First-principles data

Crystal  Symmetry  Case  Method  Remark  Mean atomic volume [Å^3/atom]  experiment
monoclinic SnGe4SSe4  C2/m, monoclinic  -  optB88-vdW  -  24.1  -
hexagonal TaMoSe4  P-6m2, hexagonal  -  rev-vdW-DF2  -  21.3  -
Ag2W3O9  P-3m1  -  DFT-PBEsol  -  12.4  -
cubic Au2NiSn  Fm-3m, cubic  -  MACE-MPA-0 (machine-learned potential)  -  17.3  -
rhombohedral Ga2Se3  R-3m, rhombohedral  -  vdW-DF-C09  -  21.7  Ga2Se3 (Cc): volume 24.56 Å³/atom (diffraction)
monoclinic YInGa4Al2N8  Cm, monoclinic  -  PET-MAD-S 1.6 (machine-learned potential)  -  12.3  -
tetragonal ordered CsCl0.5Br0.5  P4/mmm, tetragonal  +2.4% biaxial strain in the (001) plane  DFT (LDA)  -  35.0  -
cubic MgO2  Pa-3, cubic  -  DFT-PBE  -  9.8  -
monoclinic RbNa7Co2O6  C2/m, monoclinic  -  PBE+U  -  16.3  volume 15.90 Å³/atom (diffraction)
rhombohedral ordered Bi2S1.5Te1.5  R3m, rhombohedral  -2% uniaxial strain along [1-100]  PET-MAD-S 1.6+D3(BJ) (machine-learned potential)  -  29.8  -
In2PAs  P-4m2  -  DFT-PBE  -  28.0  -
ScGeBi3Se7  P3m1  -  rev-vdW-DF2  -  26.9  -
orthorhombic Ba3ZrTi2O9  Cmm2, orthorhombic  at 2.5 GPa  PET-OMat-S (machine-learned potential)  -  13.8  -
CoCu  P63/mmc  +1.6% uniaxial strain along [1-100]  MEAM (force field)  -  11.7  -
rhombohedral LaY3O6  R3, rhombohedral  R3 order with 50% unlike pairs  DFT-PBEsol  -  14.9  -
α-GaPO4  P3121  at 16 GPa  AM05  -  10.2  GaPO4 (P3121) at ambient pressure: volume 12.74 Å³/atom (293 K, diffraction)
tetragonal TaVN2  P4/mmm, tetragonal  -  DFT-PBE  -  9.9  -
LaCuOSe  P4/nmm  -  AM05  -  17.6  volume 18.19 Å³/atom (diffraction)
monoclinic PdAu4  C2/m, monoclinic  +3% biaxial strain in the (010) plane  EAM (force field)  -  17.0  -
wurtzite ZnSe  P63mc, hexagonal  -  DFT (LDA)  -  21.5  volume 22.39 Å³/atom (diffraction)
tetragonal Ba2ScGaO4F2  I4/mmm, tetragonal  -  WC  -  13.6  -
monoclinic Cd6SSe5  C2/m, monoclinic  -  PET-OMat-S (machine-learned potential)  -  23.3  -
monoclinic Co3Pt2Ni3  Pm, monoclinic  +1.5% uniaxial strain along [010]  EAM (force field)  -  12.0  -
monoclinic InGa2AlO6  Cm, monoclinic  +1.6% biaxial strain in the (001) plane  MACE-MPA-0 (machine-learned potential)  -  11.9  -
cubic AlSb  F-43m, cubic  -  DFT (LDA)  -  28.4  volume 28.86 Å³/atom (diffraction)
trigonal Al5BN6  P3m1, trigonal  -  DFT-PBEsol  -  9.7  -
alpha-Zr  P63/mmc  -  PBEsol+SOC  -  22.5  volume 23.28 Å³/atom (diffraction)
tetragonal WS3  P4/ncc, tetragonal  -  DFT-r2SCAN  -  25.2  -
monoclinic In2Y3Al3N8  Cm, monoclinic  -  SevenNet-0 (machine-learned potential)  -  14.9  -
SiGe  C2/m  -  DFT-PBE  -  22.1  -
orthorhombic Ta2O5  Pmm2, orthorhombic  -1.5% uniaxial strain along [100]  DFT-PBE  -  12.6  unstrained Ta2O5 (Pmmm): volume 12.73 Å³/atom (diffraction)
orthorhombic MnHg2Ge2  Fmmm, orthorhombic  -  vdW-DF-C09  not the ground state  19.2  -